Simulation summary

Formula, Symmetry, Case, Theory, Remark, Result, lab value
Hg4SSeTe2, I-4, +1.6% biaxial strain in the (100) plane, r2SCAN, -, energy relative to the unstrained structure 1.744 meV per atom; mean in-plane stress σ∥ (positive = tensile) 0.566 GPa, -
TiCo4Ge3, I4/mmm, -, PET-OMat-S (machine-learned potential), -, G_VRH 38.88 GPa; modulus of elasticity (Hill average) 107.8 GPa; elastic tensor component C11 225.9 GPa; elastic tensor component C12 101.4 GPa; elastic tensor component C13 145.1 GPa; elastic tensor component C33 186.3 GPa, -
Y2ZnN, Cmcm, -, r2SCAN, -, mass per unit volume 5.676 g/cm3; average nearest-neighbor distance 2.512 angstrom; length of lattice vector a 3.473 angstrom; b 18.12 angstrom; length of lattice vector c 4.783 angstrom; average Y-site bond length (first coordination sphere) 2.516 angstrom, -
AuInSn, P4mm, at 4 GPa, SCAN, "doubtful: the k-mesh, or the interpolation on it, may be too coarse", DOS near EF (about ±0.2 eV) 0.451 states/eV per atom, -
Pb4SnS4Te, I4mm, -, HSEsol, -, calculated smallest direct gap 0.851 eV, -
tetragonal WO3, P4/ncc, -, PBEsol, doubtful: the cell's symmetry or starting geometry may have kept it from a lower structure, me* 0.24 m_0, "WO3 (P21/c): electron mass = 0.9 m_e (298 K, approximate value)"
Mn3GaVSe8, R3m, "(0001) biaxial strain, ε = -0.5%", r2SCAN, doubtful, net magnetization 0.54 μB per atom, -
1T'-TaTe2, -, "(100) biaxial strain, ε = -3%", r²SCAN+D3(BJ), -, atomic volume 25.7 Å^3/atom, unstrained TaTe2 (C2/m): volume = 26.32 Å³/atom (diffraction)
CaPt4Ag, F-43m, -, PET-OMat-S (machine-learned potential), without LO-TO splitting, maximum zone-center phonon frequency (no LO-TO splitting) 229 cm⁻¹, -
Pd2CuSn4, R-3m, "(11-20) biaxial strain, ε = +1%", optB88-vdW, -, DOS near EF (about ±0.2 eV) 0.384 states/eV per atom, -
V2CuAl2Ga, I4/mmm, -, PBEsol, -, DOS near EF (about ±0.4 eV) 0.567 states/eV per atom, -
Ba6CaAu, I4/mmm, -, PBEsol, without LO-TO splitting, maximum zone-center phonon frequency (no LO-TO splitting) 151 cm⁻¹, -
Bi2CN2O2, P-3m1, "(10-10) biaxial strain, ε = -1.2%", r2SCAN, -, atomic volume 15.5 Å^3/atom, -
Zr2IrRu3, R-3m, "(0001) biaxial strain, ε = +0.75%", r2SCAN, -, length of lattice vector a 5.179 angstrom; length of lattice vector c 12.90 angstrom; mass per unit volume 11.27 g/cm3; average nearest-neighbor distance 2.745 angstrom; min. Ru–1NN distance 2.589 angstrom; longest Ru bond length in the first coordination shell 2.618 angstrom, -
CBr4, I-42m, at 2 GPa, r²SCAN+D3(BJ), -, orientationally averaged effective hole mass (harmonic average) 1.116 m_0, -
Sb3S4, P63/m, -, PBEsol, -, DOS near EF (about ±0.4 eV) 0.391 states/eV per atom, -
Mg3Pd4Ga2, P-3m1, +2.4% biaxial strain in the (0001) plane, PBEsol, -, DOS near EF (about ±0.2 eV) 0.370 states/eV per atom; mean in-plane stress σ∥ (positive = tensile) 5.120 GPa, -
Nb4CdGaC2, P-6m2, -, PET-MAD-S 1.6 (machine-learned potential), -, atomic volume 15.1 Å^3/atom, -
RhPtNiGa, F-43m, "(110) biaxial strain, ε = +2.25%", HSE06, -, net magnetization 0.29 μB per atom, -
anorpiment (As2S3), P-1, -, r2SCAN, -, me* 0.83 m_0, -
C16H10ZnN4S4, C2, +2% biaxial (010) strain at constant perpendicular cell length, LDA, doubtful, me* 2.83 m_0, -
Ta2Ru3, C2/m, -, r2SCAN, -, ⟨d⟩ from the Ru site to its 12 NNs 2.786 angstrom, -
Ag6AsPTe8, Pm, -, LDA, -, DOS near EF (about ±0.4 eV) 0.306 states/eV per atom, -
CoNi3PbGe, P3m1, -, MACE-MPA-0 (machine-learned potential), -, ΔHf 0.08 eV per atom, -